Within DFT (PBEsol), ordered Ge0.2Sn0.8 in R-3m (+1.2% strain applied along the [010] axis) is found to have an a of 4.503 angstrom, a c of 55.20 angstrom, a density of 5.577 g/cm3, a mean nearest-neighbour distance of 2.724 angstrom, a d_min(Sn–first shell) of 2.653 angstrom and a longest Sn bond length in the first coordination shell of 2.836 angstrom.
Within MACE-MPA-0 (machine-learned potential), TaCoGe2Si2 in R3m is found to have an elastic stiffness c44 of 95.40 GPa, a νH of 0.327, a vL (polycrystal) of 5.250 km s⁻¹, a transverse elastic wave velocity in the polycrystal of 2.661 km s⁻¹ and a Debye characteristic temperature from elastic data of 355.9 K.
Within GW (G₀W₀@PBE), TiNiSi in F-43m (under biaxial strain of -2.4% in the (110) plane) is found to have a calculated band-gap energy of 0.99 eV.
Within LAK, hcp Ir in P63/mmc is found to have an atomic volume of 14.7 A^3/atom. Experiment gives Ir (Fm-3m) a volume of 14.15 Å³/atom (diffraction).
Mn7FeNi8 in Fmmm was studied in revPBE, where its density of states N(E) averaged over approximately EF ± 0.4 eV equals 0.787 states/eV per atom, its near-EF spin polarization equals -52.16 % and its maximum local spin moment equals 3.541 μB.
TaMo3N4 in P2/m was studied in DFT-LDA (remark: doubtful: it includes the strain energy of another functional's geometry), where its ΔHf equals -0.97 eV per atom.
Co2PBi in P-6m2 was studied in DFT (PBEsol), where its ΔHf equals -0.16 eV per atom.
Within PET-OMat-S (machine-learned potential), NbFeCo3Cu3 in P-4m2 (-3.6% uniaxial deformation along [001], cell otherwise fixed) is found to have a strain energy of 11.66 meV atom⁻¹ and a σ_uniaxial (tensile > 0) of -8.910 GPa.
Within DFT (PBE), ordered Sn0.5Si1.5GeC in P3m1 is found to have a ΔHf of 0.19 eV per atom.
In2GaAlS6 in P-6m2 was studied in GLLB-SC, where its calculated lowest direct band-gap energy E_dir equals 1.339 eV.
Within MACE-MPA-0 (machine-learned potential), CuSbS2O8 in Pm is found to have a ΔHf of -1.33 eV per atom.
Within SCAN, ScGa3O6 in Cm (remark: doubtful: it includes the strain energy of another functional's geometry) is found to have a ΔHf of -2.47 eV per atom.